Computed values

Within rev-vdW-DF2, trigonal TaMo3Se6Te2 in #156 is found to have an E_f of -0.56 eV atom⁻¹. Within PBEsol+DMFT, rhombohedral PtNi2Al4 in #166 is found to have a highest long-lived on-site d-electron moment in the paramagnetic (PM) phase of 0.031 Bohr magnetons, a largest instantaneous d-shell magnetic moment of 0.934 Bohr magnetons and a quasiparticle mass enhancement of 1.060. Within r2SCAN+rVV10, trigonal GeBi2Sb2Se7 in #164 is found to have a lowest ω_opt(Γ) (< 0 if imaginary) of -34.28 1/cm. C5H9I4Hg2NO2 in P1 was studied in rVV10 (remark: without LO-TO splitting), where its highest optical phonon frequency at Γ equals 3235 1/cm. FePtNi2 in P4/mmm was studied in PBEsol, where its DOS within ~0.2 eV of EF equals 0.883 states/eV per atom, its spin polarization P close to the Fermi level equals -56.78 %, its arithmetic mean of the Voigt and Reuss shear moduli equals 107.1 GPa, its VRH-averaged elastic modulus E equals 278.7 GPa, its elastic tensor component C11 equals 332.6 GPa and its elastic tensor component C12 equals 184.2 GPa. Within r2SCAN+rVV10, tetragonal CrCoPt6 in #99 (-1% equibiaxial strain in (001)) is found to have a DOS within ~0.4 eV of EF of 0.984 states/eV per atom and a maximum local spin moment of 3.220 Bohr magnetons. tetragonal Ca4Zr3O10 in #139 was studied in r2SCAN, where its calculated bandgap energy equals 3.68 eV. As measured, PbTiO3 (I4/m) has a volume of 14.65 Å³/atom (293 K, diffraction). pre-perovskite lead titanate in #87 was studied in r2SCAN, where its cell volume per atom equals 14.7 Å^3/atom. Mo4S2Te3Se3 in Pm was studied in r2SCAN (remark: doubtful: it includes the strain energy of another functional's geometry), where its E_f equals -0.61 eV atom⁻¹. In experiments on unstrained SiC (8-layer polytype, P63mc), the volume is 10.34 Å³/atom (diffraction). 8H-SiC in P63mc (-2.4% biaxial strain in the (11-20) plane) was studied in CHGNet 0.3.0 (machine-learned potential), where its cell volume per atom equals 10.3 Å^3/atom. CrMoSi3C5 in R3m was studied in r2SCAN, where its calculated bandgap energy equals 0.00 eV. monoclinic TaW5 in #12 was studied in EAM (force field), where its arithmetic mean of the Voigt and Reuss shear moduli equals 139.4 GPa, its VRH-averaged elastic modulus E equals 359.7 GPa, its Hill-averaged Poisson ratio equals 0.290, its polycrystalline longitudinal sound velocity equals 5.001 km s⁻¹, its vt (polycrystal) equals 2.717 km s⁻¹ and its Debye temperature from elastic constants equals 357.2 K. triclinic C20H10N4O2 in #2 was studied in HSE06+D3(BJ), where its calculated direct band gap equals 1.858 eV and its directional harmonic mean hole mass ⟨1/mh*⟩⁻¹ equals 2.915 mₑ. triclinic C10H6Cl2N2S2 in #2 (external pressure of 1 GPa) was studied in HSE06+D3 (remark: doubtful), where its directional harmonic mean hole mass ⟨1/mh*⟩⁻¹ equals 5.187 mₑ. monoclinic Cd5S3Se2 in #8 was studied in rSCAN, where its calculated bandgap energy equals 1.22 eV. Within HSE06, orthorhombic In4GeO4 in #36 is found to have a calculated bandgap energy of 1.58 eV. monoclinic Sc8Ge2N2Se3S in #12 was studied in PET-OMAD-S (machine-learned potential), where its lowest ω_opt(Γ) (< 0 if imaginary) equals 75.33 1/cm. monoclinic ZrW2MoSi4 in #12 was studied in RPA@r2SCAN (remark: doubtful: it includes the strain energy of another functional's geometry), where its E_f equals 0.03 eV atom⁻¹. Mn2Ir4GaAl in P4/mmm was studied in LDA, where its K0 equals 272 GPa. monoclinic ZnSiPAs in #9 was studied in r2SCAN, where its vt (polycrystal) equals 3.642 km s⁻¹ and its Debye temperature from elastic constants equals 442.0 K. Within PBEsol, trigonal potassium hexafluoroplatinate(IV) in #164 (remark: without LO-TO splitting) is found to have a highest optical phonon frequency at Γ of 586 1/cm. Within PBEsol, Ga2TeSe4 in I4/m (+2% uniaxial strain along [001], other dimensions held) is found to have an electron effective mass of 0.19 mₑ. Within PBEsol, SnGe3Te4 in Pmmm is found to have an E_f of -0.12 eV atom⁻¹. tetragonal MoCu8 in #139 was studied in PET-OMat-S (machine-learned potential) (remark: doubtful: the cells may differ in a second way, such as a distortion that only some of them made, so their differences needn't come from the stated change), where its E_f equals 0.17 eV atom⁻¹.